DFT results

BaAuZn2 (R-3m, no. 166)
functional: PET-OMAD-S (machine-learned potential)
E_f: -0.36 eV atom⁻¹

Sr2TeCl2 (P-3m1, no. 164)
functional: DFT (r2SCAN)
E_f: -2.51 eV atom⁻¹

GaPS2Se2 (C2, no. 5)
functional: WC
E_f: -0.34 eV atom⁻¹

Li2PbI4 (C2/m)
functional: DFT (r2SCAN)
E_f: -1.24 eV atom⁻¹

ordered Hg0.25Zn0.75Se0.25Te0.75 (Amm2, no. 38)
functional: rev-vdW-DF2
remark: doubtful: it includes the strain energy of another functional's geometry
E_f: -0.35 eV atom⁻¹

A15 Mo3Si (Pm-3n)
functional: DFT (r2SCAN)
E_f: -0.33 eV atom⁻¹
experiment: formation enthalpy = -122 kJ/mol (molten-electrolyte EMF)

ZrCuGa2 (P4/nmm, no. 129)
functional: DFT (r2SCAN)
E_f: -0.38 eV atom⁻¹

ordered Mg0.4Cd0.2Zn0.4O (R-3m, no. 166)
functional: BEEF-vdW
E_f: -1.84 eV atom⁻¹

MgCuAl (Imma)
functional: PET-OMAD-S (machine-learned potential)
E_f: -0.19 eV atom⁻¹

TaCu2Al (P4mm, no. 99)
functional: rSCAN
E_f: -0.14 eV atom⁻¹

Sc3GaC (P63/mmc, no. 194)
functional: hybrid DFT (HSE06)
E_f: -0.69 eV atom⁻¹

ScZrRu2 (Fm-3m, no. 225)
functional: SCAN
remark: doubtful: it includes the strain energy of another functional's geometry
E_f: -0.74 eV atom⁻¹

TiMo3Ga2C2 (P3m1, no. 156)
functional: hybrid DFT (HSE06)
remark: doubtful: it includes the strain energy of another functional's geometry
E_f: -0.38 eV atom⁻¹

ScZrSi2Bi2 (P4mm, no. 99)
functional: r²SCAN+SOC
E_f: -0.39 eV atom⁻¹

Nb2Tl (I4/mmm)
functional: DFT-PBEsol
E_f: 0.18 eV atom⁻¹

KLaTl2I6 (R3)
functional: DFT-PBEsol
E_f: -1.30 eV atom⁻¹

MgAg2 (C2/c, no. 15)
functional: PET-MAD-S 1.6 (machine-learned potential)
E_f: -0.14 eV atom⁻¹

Sr3Ti2HfO9 (P-3m1, no. 164)
functional: hybrid DFT (HSE06)
E_f: -3.32 eV atom⁻¹

ordered Cd0.5Hg0.25Zn0.25S0.25Te0.75 (Amm2, no. 38)
functional: DFT (LDA)
E_f: -0.32 eV atom⁻¹

ordered AlP0.75Sb0.25 (P3m1, no. 156)
functional: hybrid DFT (HSE06)
E_f: -0.55 eV atom⁻¹

In2AlBAs4 (Amm2, no. 38)
functional: DFT (r2SCAN)
E_f: -0.17 eV atom⁻¹

InAl4Sb5 (R3m)
functional: DFT (LDA)
E_f: -0.17 eV atom⁻¹

ordered AuAlSe0.5S1.5 (Pm, no. 6)
functional: rVV10
E_f: -0.73 eV atom⁻¹

YAlO2S (P4mm)
functional: DFT-PBEsol
E_f: -2.86 eV atom⁻¹

ordered MoAs0.5P0.5 (Pmn21, no. 31)
functional: PET-MAD-S 1.6 (machine-learned potential)
E_f: -0.43 eV atom⁻¹

Ir3PtGe4 (P4/mmm, no. 123)
functional: DFT (LDA)
remark: doubtful: it includes the strain energy of another functional's geometry
E_f: -0.03 eV atom⁻¹

Ba2GaTaO6 (Fm-3m, no. 225)
functional: MS1
E_f: -2.83 eV atom⁻¹

cubic perovskite CsMgCl3
functional: DFT (r2SCAN)
E_f: -2.26 eV atom⁻¹

In3Al2N2Sb3 (R3m, no. 160)
functional: DFT (LDA)
remark: doubtful: it includes the strain energy of another functional's geometry
E_f: 0.06 eV atom⁻¹

cotunnite-type CaH2 (Pnma, no. 62)
functional: RPA@r²SCAN
E_f: -0.64 eV atom⁻¹
experiment: formation enthalpy = -189 kJ/mol, or -0.653 eV/atom (298.15 K)

Nb4ZnGaC2 (P-6m2, no. 187)
functional: DFT (r2SCAN)
E_f: -0.55 eV atom⁻¹

Sr2CdI6 (C2/m)
functional: r²SCAN+rVV10
E_f: -1.77 eV atom⁻¹